Computed values

| Crystal | Symmetry | System | Method | Volume per atom [A^3/atom] | experimental value |
|---|---|---|---|---|---|
| monoclinic PtSSe | #12 | - | rVV10 | 22.1 | - |
| cubic Mg-Sc compound Mg₂Sc | #227 | - | PBEsol | 22.9 | - |
| tetragonal Cd₂SnSiAs₄ | #82 | - | PBEsol | 25.7 | - |
| rhombohedral sodium indium sulfide (NaInS₂) | #166 | - | vdW-DF2 | 23.4 | volume 20.76 Å³/atom (diffraction) |
| cubic Ti-Mo compound TiMo₃ | #225 | - | r2SCAN | 15.6 | - |
| VPtSSe3 | Pm | - | rVV10 | 21.0 | - |
| CdBeZn2O4 | I-42m | - | r2SCAN | 11.1 | - |
| orthorhombic Al₃NPAs | #44 | (001)-plane biaxial strain: -1% | PET-OMat-S (machine-learned potential) | 17.3 | - |
| orthorhombic lanthanum bismuth arsenide (La₃BiAs₂) | #71 | - | r2SCAN+SOC | 32.0 | - |
| trigonal Ga₂PN | #156 | - | MS-PBEl | 15.8 | - |
| tetragonal NaHS (sodium hydrosulfide) | #87 | (001)-plane biaxial strain: +2.4% | LDA | 16.3 | - |
| rhombohedral Pd-Cu compound PdCu | #166 | - | HSE06 | 13.5 | PdCu (Pm-3m): volume 13.34 Å³/atom (diffraction) |